PBE+D3(BJ) run on rhombohedral BiS2Sb3Te4 (R3m), -1.2% (001) biaxial strain finished: strain normal to the (001) plane = 1.306 %
HSE06@PBE run on tetragonal Ba2O3 (I4_1md) finished: calculated band gap = 4.79 eV
rSCAN run on CrMoO6, freestanding sheet finished: electron effective mass = 1.06 m_e
PBE+U run on tetragonal Cs5FeMn2O6 (I-42d) finished: volume = 24.4 Å³/atom
DFT-PBE run on rock-salt CrN (Fm-3m) (remark: not the ground state) finished: density of states within about 0.2 eV of the Fermi level = 1.028 states/eV per atom, mean Fermi velocity = 2.221 10⁵ m/s, spin polarisation near the Fermi level = 75.57 %, largest spin moment on one atom = 2.564 μB [lab value: ordered moment 2.4 μB (for Cr, in the orthorhombic phase below the Néel point, by neutron diffraction)]
CHGNet 0.3.0+D3(BJ) (machine-learned potential) run on Li5HfP3 (C2/c), -2.4% biaxial strain in the (001) plane finished: volume = 16.2 Å³/atom
DFT-PBE run on hexagonal SeZn (P6_3/mmc) (remark: doubtful) finished: density of states within about 0.2 eV of the Fermi level = 0.090 states/eV per atom
PBEsol+U run on LaFe3B4O12 (R32), +0.75% biaxial strain in the (0001) plane (remark: not the ground state) finished: largest spin moment on one atom = 4.255 μB
rigid-ion Morse (force field) run on orthorhombic Ba3O9SnTi2 (Amm2), uniaxially strained by +1.6% along [001] (remark: doubtful) finished: energy relative to the unstrained cell = 2.425 meV/atom, uniaxial stress, positive in tension = 3.671 GPa
DFT (LDA) run on cubic AlCl6Cs2In (Fm-3m) finished: bulk modulus = 29 GPa
rigid-ion Morse (force field) run on orthorhombic BaO6SrTi2 (Imm2), uniaxially strained by +1.2% along [100] (remark: doubtful) finished: volume = 12.5 Å³/atom
DFT-PBEsol run on hexagonal CN2Nb2Ti (P-6m2) finished: density = 7.212 g/cm³, mean distance to the nearest neighbour = 2.188 Å, lattice constant a = 2.949 Å, lattice constant c = 8.365 Å, mean distance from the Nb site to its 6 nearest neighbours = 2.222 Å
DFT-HSE06 run on orthorhombic GeNiTi (Pnma) finished: calculated band gap = 0.00 eV
DFT-PBEsol run on monoclinic Au2CuSn3 (Cm), -1% (010) biaxial strain finished: volume = 21.0 Å³/atom
DFT-PBEsol run on trigonal MgSSeZn (P3m1), +1.2% (0001) biaxial strain finished: lowest optical phonon at the zone centre (negative if imaginary) = 68.83 cm⁻¹, mean electronic relative permittivity = 5.540, long-wavelength refractive index (mean over directions) = 2.354
DFT-r2SCAN run on LaY2TiO6 (P3m1) finished: magnetic moment = 0.10 μB/atom